Simulation summary

formula  symmetry  case  functional  remark  theoretical electronic band gap [eV]  observed
Ca2LaAlN  P4/mmm, tetragonal  -  HSE06 hybrid DFT  -  0.00  -
HfSn2S4Se2  Cm, monoclinic  -  HSE06+D3(BJ)  -  1.12  -
Cs2CdGeS4  I-4  -  DFT-LDA  -  2.10  -
Hg4S2SeTe  I-42m  -  AM05  -  0.00  -
SrNiCu2  R3m, rhombohedral  -  SCAN  -  0.00  -
LiZrPdGa  F-43m, cubic  -  PBEsol+SOC  -  0.87  -
ZnO2  Pa-3  -  DD-r2SCANH  doubtful: the k-points may have missed a band edge, or a crossing of bands  5.79  ZnO2 (Pa-3): band gap 4.6 eV (nanostructure, optical absorption)
Yb6LuScO2  Fm-3m, cubic  -  rMS-RPBEl  4f levels left out  0.00  -
cesium lithium sulfate (CsLiSO4)  F-43m, cubic  -  r2SCAN meta-GGA  -  6.02  -
A15 Nb3Si  -  -  HSE06 hybrid DFT  -  0.00  band gap 0 eV (a metal, no gap)
NaAgGa2Te4  I-4, tetragonal  -2.25% biaxial strain in (001), no Poisson relaxation  HSE06 hybrid DFT  -  1.79  -
Ba2ZnO2Br2  C2/m  -  DFT-LDA  -  3.89  -
ordered In0.5Al0.5N  R-3m, rhombohedral  -  r2SCAN meta-GGA  -  2.49  In0.5Al0.5N (alloy, wurtzite, P63mc): optical gap 2.56 eV (film, sputtered on sapphire, degenerate n-type 10^20-10^21 cm-3, Burstein-Moss shifted)
AgYScAl  F-43m, cubic  fixed MgYScAl cell  HSE06 hybrid DFT  -  0.00  -
Cs2CaCl2I2  I4/mmm  -  HISS+SOC  -  5.47  -
AgCu2GaS4  I-42m, tetragonal  -  r2SCAN+D3(BJ)  -  0.00  -
MoCu  P21/m, monoclinic  fixed MoAg cell  HSE12s+SOC  -  0.00  -
HgZn2STe2  I-4m2, tetragonal  -  DD-r2SCANH  -  1.18  -
rock-salt scandium antimonide  Fm-3m, cubic  -  DFT (PBEsol)  -  0.00  -
Sc2InN3  Immm  -  HSEsol  -  2.17  -
ordered Hf0.5Ti0.5Au  P4mm, tetragonal  -  PBEsol+DMFT  -  0.00  -
Mg6S5Se  P-3m1, trigonal  -  HSE03  -  2.69  -
tetragonal scheelite bismuth vanadate  -  under biaxial strain of -1% in the (001) plane  evGW@r2SCAN  -  4.11  -
TiPdPtTe3Se3  R3, rhombohedral  -  GW (G0W0@HSE06)  -  0.75  -